According to DFT-PBEsol, InAl4P4As (R3m) (+2% uniaxial strain along [1-100]) has a mean atomic volume of 22.1 Å3/atom.

According to DFT (r2SCAN), GdFe2Si2 (I4/mmm) (at the lattice parameters of LaFe2Si2) has a net magnetic moment μ of 2.40 Bohr magnetons per atom.

At the DFT-PBEsol level, zinc-blende SiGe (F-43m) (at 1.5 GPa) shows a bulk modulus B0 of 88 GPa.

According to DFT (r2SCAN), Mo2B (P-31m) has a mean atomic volume of 13.1 Å3/atom. In experiments on Mo2B (I4/mcm), the volume is 12.15 Å³/atom (diffraction).

According to DFT-PBEsol, ordered MgBeS0.5Se1.5 (P3m1) has a static dielectric constant κ of 7.9.

According to MACE-MPA-0 (machine-learned potential), Y2NiCu (Amm2) (remark: without LO-TO splitting) has a maximum zone-center phonon frequency (no LO-TO splitting) of 173 cm⁻¹.

At the RPA@r2SCAN level, W3Hg (Pm-3n) (remark: doubtful: it includes the strain energy of another functional's geometry) shows an enthalpy of formation of 0.59 eV atom⁻¹.

At the HSEsol level, Ca2NbN3 (C2/c) shows a speed of sound (shear waves, polycrystal) of 3.781 km/s and a Debye temperature (elastic) of 510.9 K.